* trigonal S1 Se3 Ti1 W1 in P3m1, trigonal: rVV10 density of states within about 0.2 eV of the Fermi level 0.392 states/eV per atom
* rhombohedral Ag1 Ba1 In1 Pd1 in R3m, rhombohedral: r2SCAN resistivity times mean free path, ρλ (in the basal plane) 12.11 10⁻¹⁶ Ω m², resistivity times mean free path, ρλ (along c) 47.87 10⁻¹⁶ Ω m²
* hexagonal titanium arsenide in P63/mmc, hexagonal, +3% uniaxial strain along [11-20]: SevenNet-l3i5 (machine-learned potential) volume 17.6 Å³ per atom
* rhombohedral O6 Ti1 Zn2 Zr1 in R3, rhombohedral: PBE0+SOC lowest optical phonon at the zone centre (negative if imaginary) 104.5 cm⁻¹
* monoclinic Li1 P1 S1 Se1 in Pm, monoclinic: r2SCAN bulk modulus 32 GPa
* tetragonal Mn1 Pt2 Sc1 in I4/mmm, tetragonal: SevenNet-l3i5 (machine-learned potential) volume 16.1 Å³ per atom
* hexagonal molybdenum mononitride in P63/mmc, hexagonal, +0.5% uniaxial strain along [0001]: HSE12s density of states within about 0.2 eV of the Fermi level 0.269 states/eV per atom, energy relative to the unstrained cell 0.520 meV/atom, uniaxial stress, positive in tension 3.768 GPa
* YCuAl in C2/m: r2SCAN mean distance from the Al site to its 4 nearest neighbours 2.604 Å
* hexagonal La1 Si1 Zn1 in P-6m2, hexagonal: HSEsol density of states within about 0.4 eV of the Fermi level 0.527 states/eV per atom
* MgPt2Si in I4/mmm, on the lattice of MgPt2Ga: HSE06 calculated band gap 0.00 eV
* tetragonal Cr1 Cu2 S4 in P-42m, tetragonal, +2% biaxial strain in the (001) plane: rVV10 (remark: without LO-TO splitting) highest zone-center phonon frequency 445 cm⁻¹
* tetragonal calcium selenogallate in I422, tetragonal: optB88-vdW volume 25.5 Å³ per atom [measured: CaGa2Se4 (Fddd): volume 25.00 Å³/atom (diffraction)]
* zinc blende ZnSe in F-43m, cubic, +1.5% uniaxial strain along [110]: Stillinger-Weber (force field) volume 22.9 Å³ per atom [measured: unstrained ZnSe (F-43m): volume 22.76 Å³/atom (diffraction)]
* tetragonal Cl1 S1 Tb1 in P4/nmm, tetragonal: PBEsol density 6.156 g/cm³, mean distance to the nearest neighbour 2.746 Å, lattice constant a 4.095 Å, lattice constant c 7.285 Å, mean distance from the Cl site to its 8 nearest neighbours 2.860 Å
* monoclinic C2 F6 S1 in P21/m, monoclinic: HSE06+D3(BJ) volume 14.7 Å³ per atom
* orthorhombic Al5 Ta3 in Cmmm, orthorhombic: r2SCAN lattice constant a 8.102 Å, lattice constant b 8.408 Å, lattice constant c 3.801 Å, density 8.694 g/cm³, mean distance to the nearest neighbour 2.757 Å
* tetragonal cadmium indium sulfide in I4/m, tetragonal: PBEsol volume 25.1 Å³ per atom [measured: CdIn2S4 (Fd-3m): volume 22.48 Å³/atom (diffraction)]
* monoclinic Ba1 O5 Si1 Zr1 in C2/c, monoclinic: PBEsol volume 14.2 Å³ per atom
* cubic Mg6 O8 Ti1 in Fm-3m, cubic, -0.75% uniaxial strain along [001]: LDA (remark: without LO-TO splitting) highest zone-center phonon frequency 669 cm⁻¹
* CaCo2Si2 in I4/mmm: r²SCAN+rVV10 volume 14.6 Å³ per atom
* rhombohedral ordered CdS0.8Se0.2 in R3m, rhombohedral: HSE03 calculated smallest direct gap 1.488 eV
* LaTiO in P4/nmm: BLYP density of states within about 0.2 eV of the Fermi level 1.338 states/eV per atom, spin polarisation near the Fermi level -20.28 %, largest spin moment on one atom 0.318 μB
* orthorhombic cobalt phosphosulfide in Pmn21, orthorhombic: MS2 calculated smallest direct gap 1.475 eV
* hexagonal Ag3 Cu1 Ti2 in P-6m2, hexagonal, -0.75% biaxial strain in the (11-20) plane: EAM (force field) (remark: without LO-TO splitting) highest zone-center phonon frequency 306 cm⁻¹